First-principles data

Task: estimate the PBEsol result for Rb2Mn3O4 (space group P-1) (remark: not the ground state; doubtful: the moment doesn't fit the electron count, so bands are partly filled on this k-mesh).
Answer: maximum local spin moment 4.021 μ_B

When Y2C (R-3m) is measured, the work function is 2.9 eV (polycrystal, photoelectron spectroscopy).
Q: What does PBEsol give for a (112̄0)-oriented Y₂C electride surface (space group No. 166) (10.7 Å slab)?
A: The work function is 2.77 eV.

Q: What does r²SCAN give for the point defect P_O (site 2 of 3) in monoclinic BaSrPtO₃ (space group No. 12) (substitution level 1/18)?
A: The energy of substitution is 4.70 eV.

Task: estimate the r²SCAN result for a (001)-oriented tetragonal Hf₄VC₅ surface (space group No. 139) (11.2 Å slab).
Answer: work function 3.92 eV

Task: estimate the HSE06 result for the point defect Cu_Ir (site 1 of 3) in orthorhombic La₂ScIr₄Sb₃ (space group No. 21) (substitution level 1/12).
Answer: energy of substitution 0.53 eV

Q: What does PBEsol give for OsClBr3 (space group Cc)?
A: The maximum local spin moment is 1.335 μ_B.

Q: What does TM give for the point defect S_P (site 1 of 4) in rhombohedral ordered InP₀.₅As₀.₅ (space group No. 160) (substitution level 1/12) (remark: doubtful: it includes the strain energy of another functional's geometry)?
A: The energy of substitution is 0.06 eV.

Q: What does r²SCAN give for trigonal Y₃AsS₂ (space group No. 164)?
A: The formation energy is -2.17 eV per atom.

Task: estimate the r²SCAN result for the point defect Rb_Sr in cubic Sr₂TiTaO₆ (space group No. 225) (substitution level 1/8).
Answer: electronic DOS in a window of about ±0.4 eV centered on the Fermi energy 0.191 states/eV per atom

Q: What does TM give for Si substituting for Al in CoAl2 (space group P4/mmm) (1 in 16)?
A: The electronic DOS in a window of about ±0.4 eV centered on the Fermi energy is 0.463 states/eV per atom.

Task: estimate the r²SCAN result for a (110)-oriented cubic LaYAgAl surface (space group No. 216) (10.4 Å slab).
Answer: electronic DOS in a window of about ±0.2 eV centered on the Fermi energy 0.855 states/eV per atom

Q: What does r²SCAN give for a (001)-oriented orthorhombic HfCoAl₂ surface (space group No. 63) (13.2 Å slab)?
A: The electronic DOS in a window of about ±0.2 eV centered on the Fermi energy is 0.365 states/eV per atom.